Calculated properties

Within WC, a (010) film of YScInN3 (about 7 Å thick (on the ordered crystal's own axes)) is found to have an ionization energy of 3.82 eV. Within r2SCAN, zinc-blende SiGe (F-43m) is found to have a cell volume per atom of 21.5 Å³/atom. Within PBEsol, TiMo3N2 (Imm2) is found to have an average DOS within approximately ±0.2 eV of the Fermi level of 0.382 states/eV per atom, a Voigt–Reuss–Hill shear modulus of 156.1 GPa and a VRH-averaged elastic modulus E of 396.4 GPa. Within LDA, the titania-II (100) surface (#60) (6.8 Å thin film) is found to have a surface formation energy of 1.58 J/m². When TiO2 (rutile, P42/mnm) is measured, the mean surface energy is 2.2 J/m² (anhydrous surface). Au_Ni (site 2 of 2) in δ-dinickel silicide (doped with 6.25% gold) was studied in PBEsol, where its average DOS within approximately ±0.4 eV of the Fermi level equals 0.417 states/eV per atom. WC-type molybdenum phosphide was studied in rev-vdW-DF2, where its average DOS within approximately ±0.2 eV of the Fermi level equals 0.399 states/eV per atom and its ⟨vF⟩ equals 6.079 10⁵ m/s. Neutral Va_Zn in MnS₂Zn (#8) (32 atoms/cell) was studied in AM05 (remark: doubtful), where its total magnetization of the cell equals 0.268 μB and its maximum spin magnetic moment on a single atom equals 4.294 μB. Within PBEsol, the Cu₂O₃Sr (100) surface (#59) (6.0 Å thin film) is found to have a work function Φ of 3.92 eV. Within PBE, a two-dimensional structure of germanium monosulfide (GeS) is found to have an a of 3.672 Å, a lattice parameter b of 4.435 Å, a mean NN distance of 2.417 Å, a z_max − z_min of the atomic positions of 2.543 Å and an average bond length from Ge to its 3 closest atoms of 2.454 Å. Ge_Sb (site 1 of 2) in Bi₂SSb₂Te₅ (#8) (1 of 6 replaced) was studied in revPBE+D3(BJ) (remark: doubtful: it includes the strain energy of another functional's geometry), where its substitutional energy equals 0.19 eV. Within PBE+D3(BJ), As₃Bi₂I₃Sc₂ (#12) is found to have an average DOS within approximately ±0.2 eV of the Fermi level of 0.169 states/eV per atom. Within PBE, Si₂Sn (#119) is found to have a heat of formation of 0.15 eV atom⁻¹. Within r2SCAN, zinc-blende CdS (F-43m) (remark: doubtful: it includes the strain energy of another functional's geometry) is found to have a heat of formation of -0.79 eV atom⁻¹. Experimentally, CdS (F-43m) has a formation enthalpy of -147.6 kJ/mol (powder, 298 K, oxide melt drop solution calorimetry). Within PBEsol, Y_Ba in cubic barium tin oxide (1 of 7 replaced) is found to have a theoretical widest DOS gap near the Fermi level EF of 1.021 eV and a theoretical electronic gap between occupied and empty levels of 0.000 eV. As measured, undoped BaSnO3 (perovskite, Pm-3m) has a band gap of 3.1 eV. Within PBEsol, Mg₃O₅Zn₂ (#12) (remark: without LO-TO splitting) is found to have a highest phonon wavenumber at q = 0 (without LO–TO splitting) of 557 1/cm. Within LAK, Ge₅PbSi₃Sn (#8) is found to have a heat of formation of 0.14 eV atom⁻¹. Ba_La in KLaO₆Ti₂ (#123) (1 of 4 replaced) was studied in WC (remark: doubtful: it includes the strain energy of another functional's geometry), where its substitutional energy equals 3.62 eV. Within PBEsol, a neutral O vacancy (site 3 of 6) in K3NdP2O8 (P21/m) (28-atom cell) is found to have a total magnetization of the cell of 6 μB and a maximum spin magnetic moment on a single atom of 2.847 μB. Within r2SCAN, HfO₈Ti₃ (#3) is found to have a theoretical widest DOS gap near the Fermi level EF of 3.156 eV and a theoretical electronic gap between occupied and empty levels of 3.156 eV. A two-dimensional structure of BrMoTe₄ (#2) (layer number N = 1) was studied in rVV10, where its heat of formation equals -0.15 eV atom⁻¹. the CrB-type calcium monosilicide (001) surface (9.7 Å thin film) was studied in PBE+rVV10L (remark: doubtful), where its average DOS within approximately ±0.2 eV of the Fermi level equals 0.248 states/eV per atom. Al₂Au₆La₂SiSn (#12) was studied in PBE (remark: doubtful: the cell and its end members may not have kept one structure), where its LaAu₃SiAl–LaAu₃SnAl mixing energy (P2/m endmembers as reference) equals 10.87 meV/atom. the HfPtSi (110) surface (#62) (10.0 Å thin film) was studied in PBE, where its work function Φ equals 4.09 eV. Within PBE, B₄CrMo (#166) is found to have an a of 2.972 Å and a c-axis lattice parameter of 40.17 Å. A thin (0001)-oriented layer of carbon dioxide (CO₂) (roughly 8 angstroms thick) was studied in HSE06@PBE, where its ionization energy equals 10.64 eV. Neutral Va_Al in AlGaN₂ (#166) (32 atoms/cell) was studied in PBEsol+D3 (remark: doubtful: the moment doesn't fit the electron count, so bands are partly filled on this k-mesh), where its total magnetization of the cell equals 0.659 μB and its maximum spin magnetic moment on a single atom equals 0.035 μB. O₈Ti₃Zr (#121) was studied in r2SCAN, where its cell volume per atom equals 10.3 Å³/atom. Ga6AsSb5 (Cm) was studied in LAK (remark: doubtful: it includes the strain energy of another functional's geometry), where its heat of formation equals -0.29 eV atom⁻¹. Within HSE06@PBE, the β-AlGaO₃ (100) surface (5.2 Å thin film) is found to have a conduction band minimum below the vacuum level of 4.09 eV. the tetragonal zirconium oxysulfide (100) surface (#129) (10.7 Å thin film) was studied in r2SCAN+D3(BJ)-ATM, where its conduction band minimum below the vacuum level equals 4.29 eV. Within PBEsol, zinc-blende AlP (F-43m) is found to have a cell volume per atom of 20.4 Å³/atom. Within PBEsol, Al₂LaO₆Sc (#44) is found to have a theoretical widest DOS gap near the Fermi level EF of 3.699 eV and a theoretical electronic gap between occupied and empty levels of 3.699 eV.